Computed values

1. CaTa4O11 (space group P6322), on the r2SCAN structure: QSGW calculated min. direct gap 6.76 eV [lab value: band gap 4.5 eV (optical transmission)]
2. 1:2 ordered perovskite Ba₃MgTa₂O₉: r2SCANh ε(0) 26.9 [lab value: static permittivity 25 (polycrystal, microwave permittivity)]
3. NiPS₃ (space group C2/m, monoclinic): HSEsol formation energy from the elements -0.55 eV per atom
4. Pb2NbO2(SeO3)2Cl (space group P21): optB88-vdW length of lattice vector a 8.526 Å, b lattice parameter 5.456 Å, c-axis lattice parameter 10.768 Å, β angle 111.42 °